With PET-OMAD-S (machine-learned potential), we obtain for LaAl (#221) (lattice parameters set to YAl values) (remark: without LO-TO splitting) a highest-frequency Γ mode without LO–TO splitting of 243 1/cm.
Calculations on C40 CrSi2 (#180) (biaxially strained by -3% in the (0001) plane, cell otherwise fixed) with PBEsol (remark: without LO-TO splitting) yield a highest-frequency Γ mode without LO–TO splitting of 524 1/cm. In experiments on unstrained CrSi2 (P6422), the highest zone-centre phonon is 456 cm⁻¹ (single crystal, 295 K, circularly polarised Raman).
With HSE06, we obtain for Ni4MnGe3 (#229) (remark: not the ground state; without LO-TO splitting) a highest-frequency Γ mode without LO–TO splitting of 264 1/cm.
With r2SCAN, we obtain for Ba2Bi3 (#71) (+2% (001) biaxial strain) (remark: without LO-TO splitting) a highest-frequency Γ mode without LO–TO splitting of 100 1/cm.
With PBEsol, we obtain for Be2Si2P3Sb (#5) (remark: without LO-TO splitting) a highest-frequency Γ mode without LO–TO splitting of 592 1/cm.
With rigid-ion Morse (force field), we obtain for BaGe2O5 (#15) (remark: without LO-TO splitting) a highest-frequency Γ mode without LO–TO splitting of 874 1/cm.
With rVV10, we obtain for PtSeSO8 (Cm) (-1.6% biaxial strain in the (010) plane) (remark: without LO-TO splitting) a highest-frequency Γ mode without LO–TO splitting of 1258 1/cm.
Calculations on 3R-Lu2CCl2 (at a pressure of 1.5 GPa) with HSE06+D3(BJ) (remark: without LO-TO splitting) yield a highest-frequency Γ mode without LO–TO splitting of 578 1/cm.
Calculations on ZnV2O6 (#38) with r2SCAN (remark: without LO-TO splitting) yield a highest-frequency Γ mode without LO–TO splitting of 1078 1/cm. As measured, ZnV2O6 (C2/m) has a highest zone-centre phonon of 914 cm⁻¹ (powder, Raman).
With PET-OMAD-S (machine-learned potential), we obtain for HfZn3 (Pm-3m) (remark: without LO-TO splitting) a highest-frequency Γ mode without LO–TO splitting of 165 1/cm.
With MACE-MPA-0 (machine-learned potential), we obtain for RuRhGaGe (#216) (remark: without LO-TO splitting) a highest-frequency Γ mode without LO–TO splitting of 185 1/cm.
Calculations on CdZn2SeTeS (#8) with r2SCAN (remark: without LO-TO splitting) yield a highest-frequency Γ mode without LO–TO splitting of 299 1/cm.
Calculations on ScInAl2N4 (#115) (at a pressure of 7.5 GPa) with r2SCAN (remark: without LO-TO splitting) yield a highest-frequency Γ mode without LO–TO splitting of 790 1/cm.
With PBEsol, we obtain for La2TiInO6 (#148) (remark: without LO-TO splitting) a highest-frequency Γ mode without LO–TO splitting of 644 1/cm.
Calculations on Zn6S5Se (R3m) with r2SCAN (remark: without LO-TO splitting) yield a highest-frequency Γ mode without LO–TO splitting of 339 1/cm.
With HSE06, we obtain for GeTe2 (#164) (lattice parameters set to PtTe2 values) (remark: without LO-TO splitting) a highest-frequency Γ mode without LO–TO splitting of 189 1/cm.
With rev-vdW-DF2, we obtain for B4PAsSb2 (Pmm2) (remark: without LO-TO splitting) a highest-frequency Γ mode without LO–TO splitting of 688 1/cm.
Calculations on CsRbThGeS4 (#10) with PBEsol (remark: without LO-TO splitting) yield a highest-frequency Γ mode without LO–TO splitting of 298 1/cm.
Calculations on YNbO4 (I41/amd) (+1.5% shear strain between [100] and [001]) with PBEsol (remark: without LO-TO splitting) yield a highest-frequency Γ mode without LO–TO splitting of 896 1/cm. Experiment gives unstrained YNbO4 (M fergusonite (monoclinic), C2/c) a highest zone-centre phonon of 832 cm⁻¹ (Raman-active modes only, Raman spectroscopy).
With PET-OMat-S (machine-learned potential), we obtain for TiWSi (#129) (lattice parameters set to TiVSi values) (remark: without LO-TO splitting) a highest-frequency Γ mode without LO–TO splitting of 411 1/cm.
With r2SCAN, we obtain for W2Mo2Si7Ge (#107) (at a pressure of 1.5 GPa) (remark: without LO-TO splitting) a highest-frequency Γ mode without LO–TO splitting of 441 1/cm.
Calculations on Cs4RbCuO2Te (P4/mmm) (+1.12% shear strain between [110] and [001]) with SevenNet-0 (machine-learned potential) (remark: without LO-TO splitting) yield a highest-frequency Γ mode without LO–TO splitting of 614 1/cm.
Calculations on Sn2HgZn3Te6 (P3m1) with r2SCAN (remark: without LO-TO splitting) yield a highest-frequency Γ mode without LO–TO splitting of 174 1/cm.
With PBEsol, we obtain for TaNbMoPd (F-43m) (remark: without LO-TO splitting) a highest-frequency Γ mode without LO–TO splitting of 212 1/cm.
Calculations on Ag2In2TeSe3 (#5) with HSE06 (remark: without LO-TO splitting) yield a highest-frequency Γ mode without LO–TO splitting of 205 1/cm.
With HSE06, we obtain for HfCu2 (#191) (biaxially strained by +2.25% in the (0001) plane, cell otherwise fixed) (remark: without LO-TO splitting) a highest-frequency Γ mode without LO–TO splitting of 200 1/cm.
With PBEsol, we obtain for ZrTiTa2Si2 (#99) (remark: without LO-TO splitting) a highest-frequency Γ mode without LO–TO splitting of 392 1/cm.
Calculations on Cd4S2SeTe (#160) (uniaxial strain ∥ [1-100]: +0.75%) with r2SCAN (remark: without LO-TO splitting) yield a highest-frequency Γ mode without LO–TO splitting of 287 1/cm.
Calculations on Hf2InC (#166) with r2SCAN (remark: without LO-TO splitting) yield a highest-frequency Γ mode without LO–TO splitting of 598 1/cm.
Calculations on In4Ga2As3Sb3 (P3m1) with PBEsol (remark: without LO-TO splitting) yield a highest-frequency Γ mode without LO–TO splitting of 241 1/cm.
Calculations on BN (#42) (+1.8% shear deformation between [001] and [010]) with GFN1-xTB (tight binding) (remark: without LO-TO splitting) yield a highest-frequency Γ mode without LO–TO splitting of 1255 1/cm. Experimentally, unstrained BN (hexagonal, AA' stacking, P63/mmc) has a highest zone-centre phonon of 1366 cm⁻¹ (Raman spectroscopy).
With PBEsol, we obtain for W2Ta (#63) (remark: without LO-TO splitting) a highest-frequency Γ mode without LO–TO splitting of 215 1/cm.